Computed values

SevenNet-l3i5 (machine-learned potential) run on orthorhombic LuGdO3 (Pnma, No. 62) finished: mean atomic volume = 13.9 A^3/atom
DFT (PBE) run on matlockite-type BaFI (P4/nmm), (100) surface, 6.9 Å film finished: IP = 4.48 eV
LAK run on MgCdS2 (P3m1), (11-20) surface, 8.2 Å film (remark: doubtful: it includes the strain energy of another functional's geometry) finished: γ_surf = 0.57 J m⁻²
vdW-DF-C09 run on orthorhombic SnTiCaSrO6 (Pmmm, No. 47) finished: mean atomic volume = 12.6 A^3/atom
DFT-LDA run on Si3C (Imm2), P substituting for Si (site 3 of 3), 1 in 24 finished: DOS near EF (about ±0.4 eV) = 0.165 states/eV per atom
PBE0@PBE run on monoclinic Sn3GeSSe7 (Pm, No. 6), two-dimensional crystal, 1 monolayer (remark: doubtful) finished: IP = 6.78 eV
HSE06@PBE run on tetragonal GeO2, substitutional N on the O site (NO), site fraction 1/16 finished: calculated largest Eg near the Fermi energy = 2.858 eV, calculated electronic gap between occupied and empty levels = 2.858 eV, net spin magnetisation per cell = 1 μB, max. atomic spin moment ms = 0.303 μB [expt.: undoped GeO2 (rutile, P42/mnm): optical gap 5.35 eV (direct-allowed transition)]
DFT (PBEsol) run on HgFeAl4S8 (F-43m), neutral S vacancy (next to 3 Al and 1 Fe), 28-atom cell (remark: doubtful) finished: DOS near EF (about ±0.4 eV) = 0.262 states/eV per atom
DFT (PBE) run on Li2Se (Immm), neutral Se vacancy, under +0.5% of biaxial strain in the (110) plane, 24-atom cell finished: average outward relaxation of the first-neighbor shell around the defect = -0.010 Å, max. displacement of host atoms = 0.016 Å
DFT (PBEsol) run on FeGa3 (P42/mnm), (001) surface, 16.2 Å film finished: max. atomic spin moment ms = 1.177 μB
DFT-LDA run on Sn2SSe3 (P3m1), neutral S-on-Se antisite (site 1 of 3), 24-atom cell, from the pure elements (remark: doubtful: it includes the strain energy of another functional's geometry) finished: E_f = -0.25 eV
PET-OMat-S (machine-learned potential) run on tetragonal CoMnLi2As2(001) (P-4m2, No. 115), 12.5 Å slab finished: γ_surf = 0.29 J m⁻²
r2SCAN meta-GGA run on cubic CuAu3 (Pm-3m, No. 221) finished: unit-cell edge length a = 4.013 Å [expt.: a = 3.965 Å (diffraction)]
DFT (PBEsol) run on B4 MgS(10-10), 7.0 Å slab finished: γ_surf = 0.57 J m⁻²
SevenNet-l3i5 (machine-learned potential) run on monoclinic TiHfGeSi3 (C2, No. 5) finished: E_f = -0.50 eV/atom
DFT (PBE) run on rhombohedral Cs2O(11-20) (R-3m, No. 166), 4.3 Å slab finished: IP = 2.09 eV
PBE+D3(BJ) run on monoclinic BiSbSe2I2 (P21/m, No. 11), two-dimensional crystal, 1 monolayer finished: E_f = -0.43 eV/atom
r2SCAN meta-GGA run on YCs, slab model of the (10-10) surface, roughly 8 angstroms thick finished: workfunction = 2.27 eV
DFT-LDA run on rock-salt AgCl (Fm-3m), (001) surface, 10.9 Å film finished: electron affinity = 5.02 eV [expt.: AgCl (Fm-3m): electron affinity 3 eV]
DFT (PBE) run on trigonal Nb2W (P-3m1, No. 164), neutral H in an interstitial position (H_i), +1% biaxial strain in the (0001) plane (cubic {111}), 27-atom supercell, W-rich conditions finished: E_f = -0.16 eV
DFT (PBE) run on rock-salt LiCl (Fm-3m), (110) surface, 3.6 Å film finished: IP = 7.12 eV
DFT (PBE) run on orthorhombic Ti2HfBa3O9 (Pmm2, No. 25), substitutional K on the Ba site (KBa) (site 1 of 2), site fraction 1/6 finished: unit-cell edge length a = 4.070 Å, lattice parameter b = 12.12 Å, c-axis length = 4.222 Å, mean dopant–neighbour distance over the 12 closest atoms = 2.949 Å, per-atom volume change ΔV/V0 = 0.003 %
CHGNet 0.3.0 (machine-learned potential) run on zinc-blende GaP (F-43m), (110) surface, 7.8 Å film finished: γ_surf = 0.40 J m⁻² [expt.: surface energy 1.9 J/m² (zinc-blende, (110) face)]
r2SCAN meta-GGA run on GeSi9C4 (Cm), neutral Si interstitial, 42-atom cell, from the pure elements finished: E_f = 4.07 eV